Crystal & Space group & Case & Theory & Result & experiment \\
\hline
Ca$_{6}$In$_{2}$O & Fm$\bar{3}$m & - & r2SCAN meta-GGA & volume 27 Å³ per atom & - \\
Mg2Al7 & P-31m & - & r2SCAN meta-GGA & density 2.54 g/cm³; energy above competing phases 38 meV/atom; cohesive energy 3.14 eV/atom; states at Fermi level 0.38 per eV per atom & - \\
SnSiO$_{3}$ & R$\bar{3}$ & - & evGW0 from r²SCAN & least direct gap by evGW0 5.39 eV & - \\
CaZn(CO$_{3}$)$_{2}$ & P$\bar{4}$2$_{1}$m & - & an estimate of Ce³⁺'s light (PBEsol ΔSCF and a learned potential's force constants, scaled to measurement) & estimated energy of Ce³⁺'s 5d-4f emission 3.07 eV & - \\
CaGa$_{2}$SiAs$_{4}$ & I$\bar{4}$2m & - & r2SCAN meta-GGA & binding energy of a hydrogen-like donor 4.3 meV; orbital radius of a hydrogen-like donor 110.6 Å; static permittivity that screens a point charge 15.1 & - \\
CsCuTe & R$\bar{3}$ & - & r2SCAN meta-GGA & net magnetic moment 0.0 μB per atom & - \\
CdCoS2 & #33 & - & r²SCAN+rVV10 & lead of parallel spins over the best other order -111 meV per magnetic atom & - \\
α-PbO2-type germanium dioxide(001) surface & - & - & r2SCAN meta-GGA & surface energy 1.5 J/m² & - \\
Li$_{3}$BiO$_{4}$ & P4$_{2}$/mnm & - & r²SCAN+rVV10 & shear modulus 63 GPa; Young's modulus 155 GPa & - \\
SrNi$_{2}$B$_{2}$C & I4/mmm & - & r2SCAN meta-GGA & net magnetic moment 0.0 μB per atom & - \\
PtGe$_{2}$O$_{6}$ & Pbcn & - & HSE06 hybrid DFT & calculated least direct gap 3.69 eV; calculated band gap with spin-orbit coupling 3.62 eV & - \\
Ba$_{24}$In$_{15}$SbP$_{32}$ & P1 & - & HSEsol & calculated band gap with spin-orbit coupling 1.29 eV; density 4.81 g/cm³ & - \\
FeSn$_{3}$ & Cmce & - & r2SCAN meta-GGA & net magnetic moment 0.6 μB per atom & - \\
ZrWSi & P4/nmm & - & r2SCAN meta-GGA & formation energy -0.6 eV per atom & - \\
marcasite-type ruthenium diphosphide & Pnnm & - & r2SCAN meta-GGA & volume 15 Å³ per atom & volume = 14.42 Å³/atom (diffraction) \\
VCrCo$_{2}$ & Fm$\bar{3}$m & - & r2SCAN meta-GGA & largest atomic moment 2.27 μB; magnetisation 1.22 T; size of the spin polarisation at Fermi level 76 %; lead of parallel spins over the best other order 57 meV per magnetic atom & - \\
Sc$_{4}$Hf$_{2}$N$_{5}$ & C2/m & interstitial H (H$_{i}$) & r2SCAN meta-GGA & binding energy of one added H atom 0.59 eV; volume that one added H atom takes up 0.1 Å³; change of the cell's net moment with one H atom added 0.00 μB & - \\
Y$_{3}$Ta$_{7}$O$_{22}$ & P$\bar{3}$1c & - & HSE06 hybrid DFT & calculated band gap 5.5 eV & - \\
CaMgTe$_{2}$(21$\bar{3}$4) surface & R$\bar{3}$m & - & r²SCAN+rVV10 & surface energy 0.6 J/m² & - \\
CdZn3S4 & Pmn21 & - & the study of doping limits (r²SCAN+rVV10, against HSE06's band edges) & p-type doping limit above the valence-band top -0.40 eV; n-type doping limit below the conduction-band bottom 0.07 eV & - \\
Ba$_{2}$MgPt$_{2}$Zn & P$\bar{4}$m2 & - & r2SCAN meta-GGA & density 8.03 g/cm³; energy above competing phases 23 meV/atom; cohesive energy 3.83 eV/atom; states at Fermi level 0.24 per eV per atom & - \\
K$_{5}$SnO$_{3}$ & C2/m & - & r²SCAN+rVV10 & density 2.47 g/cm³; energy above competing phases 16 meV/atom; cohesive energy 3.19 eV/atom; states at Fermi level 0.12 per eV per atom & - \\
TiSi2N4 & P-3m1 & - & HSE06 hybrid DFT & calculated band gap 1.6 eV & - \\
RbSr3Cu11CoO16 & Cm & - & HSE06 hybrid DFT & formation energy -1.2 eV per atom & - \\